Simulation summary

compound, space group, expt., functional, computed least direct gap [eV]
Li₂ThTeO₆, P4₂/m, -, HSE06 hybrid DFT, 5.17
ordered Mg₀.₇₅Cd₀.₂₅Te, P4̄m2, "Mg0.75Cd0.25Te (alloy, F-43m): band gap 2.8 eV (film)", HSE06 hybrid DFT, 2.77